First-principles data

crystal; space group; system; measured; theory; volume [Å³ per atom]
HfTe7S8O32; P1; -; -; DFT-HSE06; 15.6
Sc2MgS4 thiospinel; -; -; volume = 21.43 Å³/atom (diffraction); r²SCAN+rVV10; 21.4
In31AlN32; Pm-3m; -; -; r²SCANh; 12.3
beta-HgS; F-43m; -; volume = 25.05 Å³/atom (diffraction); DFT-r2SCAN; 26.0
Ag2SnTe2S; Cc; -; -; DFT-r2SCAN; 30.3
Ag2SrGeTe4; I222; -; -; r²SCAN+rVV10; 30.4
Cu2Ga2Te3S; C2; -; -; DFT-r2SCAN; 24.9
Bi2Ni2Pr; P4/nmm; -; -; DFT-r2SCAN; 21.8
Zn2HgSe3; Cc; -; -; DFT-r2SCAN; 24.8
Ni3Fe4; I4/mmm; -; -; DFT-r2SCAN; 11.3
Ir2SnO6; C2/m; -; -; r²SCAN+rVV10; 10.9
Nb8Ta7C16Sb; P-1; nonmagnetic calculation; -; DFT-r2SCAN; 11.3